Simulation summary

When B₂NP (space group Pmm2) (at 1 GPa) is calculated with HSE06@PBE, the theoretical E_gap is 1.92 eV.

We ran PBE+D3(BJ) on PbTiCSn (space group Pmm2) (at 3 GPa) and found that its distance from Sn to its farthest first-shell neighbor is 2.131 Å and its ΔV/V_0 is -3.978 %.

We ran DFT (PBEsol) on Fe2PtNi (space group Pmmm) (+2.4% uniaxial strain along [010], other dimensions held) and found that its net magnetic moment μ is 1.59 μB per atom.

When KNbO₃ (space group Pm3̄m) (-1.6% uniaxial strain along [111]) is calculated with DFT (PBE), the average volume per atom is 12.9 Å³ per atom. In the lab, unstrained KNbO3 (P4mm) shows a volume of 12.98 Å³/atom (diffraction).

We ran DFT (PBEsol) on Cd₅SeTe₄ (space group R3m) (-1.6% biaxial strain in the (0001) plane) and found that its lattice strain Δd/d_0 of the (0001) planes is 1.380 %.

We ran HSE06@PBE on Mg2GeSiO6 (space group Cc) and found that its theoretical E_gap is 5.54 eV.

When La₄Hf₃O₁₂ (space group R3̄) is calculated with MACE-MPA-0 (machine-learned potential), the formation energy is -3.69 eV atom⁻¹.

We ran PBE+D3(BJ) on Hg2SSe (space group P3m1) (-1.2% biaxial strain in the (0001) plane) and found that its theoretical E_gap is 0.00 eV.